compound & symmetry & case & theory & result & experimental value \\
\hline
TlSe-type InGaSe2 & I4/mcm & Cd substituting for Ga, 1 in 8 & TASK & DOS within ~0.4 eV of E_F 0.203 states/eV per atom & - \\
Mo₆PtAg & Pm3̄ & V_Pt[0], supercell of 32 atoms & DFT (PBEsol) & DOS within ~0.4 eV of E_F 0.900 states/eV per atom & - \\
TaCo2Al & Fm-3m & - & OFR2 & DOS within ~0.4 eV of E_F 0.266 states/eV per atom; electron spin polarization in an energy window around E_F 83.02 %; maximum local spin moment 1.054 μB & ordered moment 0.75 μB (for Co) \\
Rh₄Fe & I4/mmm & - & DFT (PBEsol) & DOS within ~0.4 eV of E_F 1.325 states/eV per atom; electron spin polarization in an energy window around E_F 3.07 %; maximum local spin moment 2.454 μB & - \\
Ta3Nb2TiC6 & P-1 & - & DFT (r2SCAN) & DOS within ~0.4 eV of E_F 0.325 states/eV per atom & - \\
TiNbZnSn & Pmmm & Sb substituting for Sn, 1 in 8 & DFT (r2SCAN) & DOS within ~0.4 eV of E_F 0.477 states/eV per atom & - \\
Mg4IrRhSn2 & P-6m2 & neutral Rh-on-Ir antisite, 32-atom cell & BEEF-vdW & DOS within ~0.4 eV of E_F 0.388 states/eV per atom & - \\
La₃Pd₄Zn₄ & C2/m & - & r2SCAN+SOC & DOS within ~0.4 eV of E_F 0.520 states/eV per atom & - \\
Au₂Cu₄Sn₃Bi₃ & P3m1 & Bᵢ[0], supercell of 36 atoms & DFT (LDA) & DOS within ~0.4 eV of E_F 0.381 states/eV per atom & - \\
Ti2RhNiSb2 & R3m & - & DFT (r2SCAN) & DOS within ~0.4 eV of E_F 0.850 states/eV per atom & - \\
Pt₂B & P6₃/mmc & - & rev-vdW-DF2 & DOS within ~0.4 eV of E_F 0.494 states/eV per atom & - \\
Sc₄AsSe₃ & I4/mmm & P_As, 1 in every 4 substituted & DFT (r2SCAN) & DOS within ~0.4 eV of E_F 0.488 states/eV per atom & - \\
HfRh₄Zn₂Si & P4/mmm & Ga_Si, 1 in every 4 substituted & hybrid DFT (HSE06) & DOS within ~0.4 eV of E_F 0.167 states/eV per atom & - \\
RhPd₄Zn₅ & P4/mmm & Al_Zn (site 1 of 3), 1 in every 20 substituted & DFT (r2SCAN) & DOS within ~0.4 eV of E_F 0.272 states/eV per atom & - \\
Ta₂Nb₃Pt & Cmmm & - & DFT (r2SCAN) & DOS within ~0.4 eV of E_F 0.852 states/eV per atom & - \\
Hf4TiC5 & I4/m & Ta substituting for Ti, 1 in 4 & DFT (PBEsol) & DOS within ~0.4 eV of E_F 0.153 states/eV per atom & - \\